Task: estimate the HISS result for wolframite-type ScNbO4 in P2/c.
Answer: calculated largest energy gap near the Fermi level 6.095 eV and calculated occupied-unoccupied gap 6.095 eV
In experiments on it, the optical gap is 4.8 eV (from a fit with excitons, not a Tauc plot, at room temperature, by diffuse reflectance, on a powder).

Task: estimate the HSE06 result for Fe on the Mo site in W$_3$MoS$_3$Se$_5$ in Pm (site fraction 1/4).
Answer: calculated largest energy gap near the Fermi level 0.617 eV, calculated occupied-unoccupied gap 0.617 eV, total spin moment per cell 2 μ_B and maximum atom-resolved spin moment 2.380 μ_B

Q: What does r2SCAN give for the neutral K self-interstitial in K$_2$ZnTe$_2$ in C2/c (periodic cell with 30 atoms)?
A: The calculated largest energy gap near the Fermi level is 2.257 eV and the calculated occupied-unoccupied gap is 0.000 eV.
Measurements on undoped K2ZnTe2 (Ibam) find a band gap of 3.0 eV (powder, optical).

Task: estimate the r2SCAN result for a neutral Al interstitial in InGa5Al2N8 in P-42m (32-atom cell).
Answer: calculated largest energy gap near the Fermi level 1.304 eV and calculated occupied-unoccupied gap 0.000 eV

Q: What does r2SCAN give for Na on the Ta site in ZnTa$_2$O$_6$ in P4$_2$/mnm (site fraction 1/8)?
A: The calculated largest energy gap near the Fermi level is 2.595 eV and the calculated occupied-unoccupied gap is 0.000 eV.
Experimentally, undoped ZnTa2O6 (Pbcn) has a band gap of 4.36 eV.

Q: What does DD-r2SCANH give for Ga$_8$N$_7$P in Cm?
A: The calculated largest energy gap near the Fermi level is 2.220 eV and the calculated occupied-unoccupied gap is 2.220 eV.

Q: What does r2SCAN+D3(BJ) give for the neutral Br self-interstitial in TlGeSbBr$_6$ in P312 (periodic cell with 27 atoms)?
A: The calculated largest energy gap near the Fermi level is 2.397 eV and the calculated occupied-unoccupied gap is 0.000 eV.

Task: estimate the HSE06 result for RbAgPtF$_6$ in P312.
Answer: calculated largest energy gap near the Fermi level 4.221 eV and calculated occupied-unoccupied gap 4.221 eV

Task: estimate the PBEsol result for Si on the P site (site 2 of 2) in Ga$_6$P$_5$As in P31m (site fraction 1/15).
Answer: calculated largest energy gap near the Fermi level 0.962 eV and calculated occupied-unoccupied gap 0.000 eV

Task: estimate the HSE06 result for Ga$_6$AlAs$_7$ in C2.
Answer: calculated largest energy gap near the Fermi level 1.568 eV and calculated occupied-unoccupied gap 1.568 eV

Task: estimate the r2SCAN+D3(BJ) result for a neutral Te monovacancy in Zn$_3$S$_2$Te in Imm2 (periodic cell with 30 atoms).
Answer: calculated largest energy gap near the Fermi level 2.193 eV and calculated occupied-unoccupied gap 2.193 eV

Task: estimate the GW (G₀W₀@r2SCAN) result for kawazulite (Bi$_2$Te$_2$Se).
Answer: calculated largest energy gap near the Fermi level 0.606 eV and calculated occupied-unoccupied gap 0.606 eV
Experimentally, it has a band gap of 0.3 eV (n-type).

Q: What does B3LYP give for Ni substituting for In in InNbO4 in P2/c (1 in 4)?
A: The calculated largest energy gap near the Fermi level is 2.039 eV, the calculated occupied-unoccupied gap is 2.039 eV, the total spin moment per cell is 3 μ_B and the maximum atom-resolved spin moment is 2.087 μ_B.

Q: What does HSE06 give for vanadium on the Nb site in ZrNb$_3$O$_6$ in R$\bar{3}$ (site fraction 1/12)?
A: The calculated largest energy gap near the Fermi level is 1.969 eV and the calculated occupied-unoccupied gap is 1.969 eV.

Task: estimate the revPBE0 result for Ba$_4$PI$_5$ in P$\bar{1}$.
Answer: calculated largest energy gap near the Fermi level 3.220 eV and calculated occupied-unoccupied gap 3.220 eV

Q: What does DD-RSH-CAM give for S on the Se site (next to 2 Cd and 2 Zn) in Cd$_2$Zn$_3$Se$_2$Te$_3$ in Cm (site fraction 1/6)?
A: The calculated largest energy gap near the Fermi level is 1.973 eV and the calculated occupied-unoccupied gap is 1.973 eV.